{"compound": "InGa2As3", "space_group": "C2221", "system": "(110)-oriented surface, 5.5 Å film", "method": "GGA-PBEsol", "calculated band gap [eV]": 0.8}
{"compound": "PrTeCl", "space_group": "P4/nmm", "system": "Se substituting for Cl, 25% Se", "method": "HSE06", "remark": "doubtful: the k-mesh, or the interpolation on it, may be too coarse", "total spin moment per cell [μ_B]": 7.75}
{"compound": "NbIr", "system": "(101) slab, about 9 Å thick, with V for the outermost Nb", "method": "HISS", "remark": "doubtful", "E_vac − E_F [eV]": 4.2}
{"compound": "Rb4IrO4", "space_group": "C2/m", "method": "r²SCAN", "volume per atom [Å³/atom]": 21}
{"compound": "HfZrS2Se2", "system": "Bi substituting for Se (site 1 of 4) in a sheet, 1 in 12", "method": "GGA-PBEsol", "E_vac − E_F [eV]": 5.3}
{"compound": "orthorhombic perovskite CuSeO3", "system": "Te_Se, 25% Te", "method": "r²SCAN", "total spin moment per cell [μ_B]": 4, "largest local spin magnetic moment μ_spin [μ_B]": 0.655}
{"compound": "RbSe", "space_group": "P31m", "method": "ωB97X", "calculated width of the largest electronic gap close to E_F [eV]": 6.207, "calculated energy separation between the highest filled and lowest empty states [eV]": 6.207}
{"compound": "Zr2Si", "space_group": "I4/mcm", "system": "Rh_Zr, 1 in 16", "method": "r²SCAN", "energy of substitution [eV]": 0.9}
{"compound": "Pd2Cu2Sn", "space_group": "C2/m", "method": "WC", "average DOS within approximately ±0.4 eV of the Fermi level [states/eV per atom]": 0.397}
{"compound": "ZrPtSSe3", "system": "Sn_Zr in a sheet, 1 in 6", "method": "r²SCAN", "a-axis lattice constant [Å]": 3.712, "lattice parameter b [Å]": 6.213, "z_max − z_min of the atomic positions [Å]": 3.235, "average distance from the dopant site to its 6 nearest neighbors [Å]": 2.662, "ΔA_atom/A_atom [%]": 1.063}
{"compound": "WMo2Si6", "space_group": "Fmmm", "system": "(010) surface, 7.8 Å film", "method": "LDA", "remark": "doubtful: it includes the strain energy of another functional's geometry", "surface energy per unit area [J/m^2]": 2.6}
{"compound": "Sc4SbS4", "space_group": "C2/m", "method": "HSE06", "formation energy per atom [eV/atom]": -1.9}
{"compound": "InPO4", "space_group": "I-4", "system": "(100) surface, 5.2 Å film", "method": "HSE06", "electron affinity (EA) [eV]": 4.5}
{"compound": "RuRh3Co2", "space_group": "P3m1", "system": "(11-20) surface, 5.3 Å film", "method": "r²SCAN", "surface energy per unit area [J/m^2]": 2.6}
{"compound": "RuCo3Cu2", "space_group": "Amm2", "system": "neutral Cu vacancy (next to 6 Co and 6 Cu), 36-atom cell", "method": "r²SCAN", "average DOS within approximately ±0.4 eV of the Fermi level [states/eV per atom]": 0.864, "spin polarization P close to the Fermi level [%]": -42.52, "total spin moment per cell [μ_B]": 37.07, "largest local spin magnetic moment μ_spin [μ_B]": 2.013}
{"compound": "ZrNbO4", "space_group": "I41md", "system": "(110)-oriented surface, 4.8 Å film", "method": "HSE06", "valence band maximum below the vacuum level [eV]": 4.6}
{"compound": "Fe7Ni", "space_group": "I4/mmm", "system": "neutral Fe vacancy (site 1 of 3), 32-atom cell, Fe-rich", "method": "r²SCAN", "formation energy [eV]": 1.6}
{"compound": "Ca3Pd2", "space_group": "R-3", "system": "La_Ca (14-fold site), 1 in 18", "method": "r²SCAN", "a-axis lattice constant [Å]": 8.936, "c-axis lattice parameter [Å]": 16.94, "average distance from the dopant site to its 14 nearest neighbors [Å]": 3.338, "relative change in volume per atom [%]": 0.636}
{"compound": "infinite-layer SrCuO2", "method": "PET-OMAD-S (machine-learned potential)", "volume per atom [Å³/atom]": 13}
{"compound": "YAgS2", "space_group": "P2/m", "system": "(100)-oriented surface, 13.0 Å film", "method": "r²SCAN", "surface energy per unit area [J/m^2]": 0.4}
{"compound": "RbLiMoO4", "space_group": "Cc", "system": "Cd substituting for Li, 1 in 4", "method": "r2SCAN+D3(BJ)-ATM", "remark": "doubtful: it includes the strain energy of another functional's geometry", "energy of substitution [eV]": 4.1}
{"compound": "MgZn3S2Se2", "space_group": "P3m1", "system": "neutral Zn_i, 64-atom cell", "method": "LDA", "total spin moment per cell [μ_B]": 0.000, "largest local spin magnetic moment μ_spin [μ_B]": 0.000}
{"compound": "Mo2Co3Si4", "space_group": "Imm2", "system": "(010)-oriented surface, 5.8 Å film", "method": "r²SCAN", "E_vac − E_F [eV]": 4.5}
{"compound": "ordered InSe0.5S0.5", "space_group": "Imm2", "system": "2D form, 1 layer", "method": "HSE06+D3(BJ)", "remark": "doubtful: it includes the strain energy of another functional's geometry", "formation energy per atom [eV/atom]": -0.6}
{"compound": "BaAu", "space_group": "Pnma", "system": "(100)-oriented surface, 16.5 Å film", "method": "r²SCAN", "surface energy per unit area [J/m^2]": 0.6}
{"compound": "Fe2Ge3", "space_group": "P-4c2", "method": "r²SCAN", "a-axis lattice constant [Å]": 5.486, "c-axis lattice parameter [Å]": 8.886, "experiment": "a = 5.585, c = 8.94 Å"}
{"compound": "Na4Ag2PSb", "space_group": "Amm2", "system": "neutral Na_Ag, 32-atom cell", "method": "PBEsol+D3(BJ)", "calculated width of the largest electronic gap close to E_F [eV]": 0.401, "calculated energy separation between the highest filled and lowest empty states [eV]": 0.401}
{"compound": "FeNi4Al", "space_group": "C2/m", "system": "(100) surface, 3.8 Å film", "method": "HSE06", "remark": "doubtful", "E_vac − E_F [eV]": 3.9}
{"compound": "AuInBi", "space_group": "P3m1", "system": "(11-20)-oriented surface, 9.4 Å film", "method": "BEEF-vdW", "remark": "doubtful: it includes the strain energy of another functional's geometry", "surface energy per unit area [J/m^2]": 0.4}
{"compound": "MgAlGaS2Se2", "space_group": "P1", "method": "GGA-PBEsol", "CBM effective mass [mₑ]": 0.24}
{"compound": "Mg2La3Ag", "space_group": "P4/mmm", "system": "Cu substituting for Ag, 1 in 4", "method": "PET-OMAD-S (machine-learned potential)", "energy of substitution [eV]": 0.3}
{"compound": "VCr3", "space_group": "Cmcm", "method": "HSE06", "average DOS within approximately ±0.4 eV of the Fermi level [states/eV per atom]": 0.445}